DFT results

r²SCAN run on O44Sn23 in C2/m finished: E_f = -1.8 eV/atom
r²SCAN run on AlGe2P in Pmm2 finished: E_f = -0.3 eV/atom
linear response in r2SCAN run on AlCu2Tb in Fm-3m finished: electron-phonon interaction constant λ = 0.55
r²SCAN run on Hf18Rh2Bi7 in P-62m finished: atomic volume = 22 A^3/atom
r2SCAN+rVV10 run on ordered In0.4Al0.6Sb (101) surface in I-4m2 (remark: may be polar) finished: surface energy per unit area = 0.8 J m⁻²
r²SCAN run on CaMgPd2 in Fm-3m, (331) surface finished: surface energy per unit area = 0.9 J m⁻²
r²SCAN run on ordered Mg0.75Zn0.25S in P-43m finished: atomic volume = 22 A^3/atom
r2SCAN+U+rVV10 run on NiAl2O4 in Imma finished: maximum local magnetic moment = 1.67 μ_B, saturation magnetic polarisation J_s = 0.00 T, energy gain of the FM state over the most stable alternative spin configuration = -7 meV per magnetic atom
HSE06 run on C2N4Si5 in P63cm finished: E_f = -0.8 eV/atom
r²SCAN run on AlB12Mg2Nb3 in P6/mmm, spin-orbit: if heavy finished: logarithmic average phonon frequency ω_log = 41.7 meV, intrinsic London penetration depth from r²SCAN, with any correction for spin-orbit coupling = 51 nm, r2SCAN superconducting coherence length in the clean limit, including any spin-orbit correction = 308 nm, relative spread of the superconducting gap over the Fermi surface (r2SCAN, with any SOC correction) = 39 %, electron–phonon coupling constant times mean square phonon energy (r2SCAN, including any spin–orbit correction) = 1378 meV²
r2SCAN's bands fitted to HSE06's (with spin-orbit coupling) run on PaCoPb in F-43m, temperature: 900, bands: hse06, carriers: holes, doping: 19 finished: electronic band gap used (HSE06 hybrid functional, spin-orbit effects included) = 0.60 eV
r2SCAN, with independent particles run on S2SnTa in P-6m2, gap: HSE06, wavelength: 248, period: 100, width: 30, height: 120 finished: n_film(248 nm) = 2.76, imaginary refractive index k of the film at 248 nm = 1.56
r2SCAN+D4 run on Cu2Li4Te3 in P-3m1 finished: atomic volume = 21 A^3/atom
r²SCAN run on AlC2LiN4 (312) surface in I-42d finished: surface energy per unit area = 0.7 J m⁻²
r2SCAN+rVV10 run on α-gallium telluride finished: κ_lat along the a axis at 300 K from the phonon Boltzmann equation in r2SCAN = 2.22 W/m·K, b-axis lattice thermal conductivity at 300 K from the Boltzmann transport equation with r2SCAN = 10.20 W/m·K, lattice thermal conductivity κ_L in the c direction at 300 K from the phonon BTE with the r2SCAN functional = 2.76 W/m·K, Λ_50 at 300 K (phonon BTE, r2SCAN) = 66.0 nm, isotopically pure average lattice thermal conductivity at 300 K (r2SCAN, BTE) = 5.49 W/m·K, fractional four-phonon contribution to the inverse lifetime of heat-carrying phonons at 300 K from Boltzmann transport theory at the r2SCAN level = 8.5 %; vs expt.: thermal conductivity 8 W/(m K) (single crystal, 300 K, laser flash)
r²SCAN run on Li2RuSi3 (11-20) surface in P63/mmc finished: surface energy per unit area = 0.9 J m⁻²